Within r2SCAN, for its lowest face, FeMn$_{3}$Si$_{4}$ (R3) is found to have an E$_{surf}$ of 1.78 J/m² and a Φ of 4.90 eV.

Within the study of adsorption in HSE06+D4 (starting from r2SCAN's structures), the (010) face of M-type TaLuO$_{4}$ (C2/c) is found to have an E$_{ads}$ of H$_{2}$O (HSE06+D4) of -0.99 eV.

The (110) face of ordered RhIn$_{0.5}$Ga$_{0.5}$ (P4/mmm) was studied in r2SCAN meta-GGA, where its work function Φ equals 4.6 eV.

Within r2SCAN+rVV10, Rh$_{2}$NiS$_{4}$ (Fd-3m) is found to have a magnetization M of 0.0 μB per atom.

Sn$_{2}$TiO$_{4}$ (P4$_{2}$/mbc) was studied in HSEsol, where its mean atomic volume equals 15 Å3/atom.

Ti5As3 (Pnma) was studied in r2SCAN+rVV10, where its magnetization M equals 0.0 μB per atom.

Within G₀W₀@HSE06, BiGeTe$_{3}$ (R-3) (start: HSE06) is found to have a minimum direct G0W0 band gap (HSE06 starting point) of 0.71 eV and an E$_{g}$^dir − E$_{g}$ (HSE06+G0W0) of 0.00 eV.

Within r2SCAN meta-GGA, Cr$_{2}$LiB$_{6}$ (P6/mmm) is found to have a mean atomic volume of 8 Å3/atom.

Within HSE06 with spin-orbit coupling where it matters, averaged at 300 K, over all directions, InZnAgSe$_{3}$ (Cm) is found to have an average effective mass of holes with the HSE06 hybrid functional of 0.61 m0.

CdCuAgSiTe$_{4}$ (I-4) (elements: metals) was studied in r2SCAN meta-GGA, where its minimum anti-site pair energy equals 0.21 eV.

The (110) face of Tc$_{5}$Si$_{3}$ (I4/mcm) was studied in DFT (PBEsol), where its surface formation energy equals 2.5 J/m².

Within r2SCAN meta-GGA, the (021) face of CoFe$_{2}$ (Cmcm) is found to have a surface formation energy of 2.9 J/m².

Y8MnSc7O24(1 0 1) surface (P-1, No. 2) was studied in r2SCAN meta-GGA, where its surface formation energy equals 1.5 J/m².

Within r2SCAN+rVV10, AlMgBO$_{4}$ (Pnma) is found to have a mean atomic volume of 9 Å3/atom. In the lab, it shows a volume of 8.66 Å³/atom (diffraction).

Within r2SCAN meta-GGA, the (21-30) surface of Cd5ZnO6 (P31m) is found to have a surface formation energy of 1.0 J/m².

A neutral missing O atom (v$_{\mathrm{O}}$) in Ti$_{2}$PbCaO$_{6}$ (Amm2) was studied in r2SCAN+U, where its ΔM$_{tot}$ per vacancy equals 0.00 Bohr magnetons.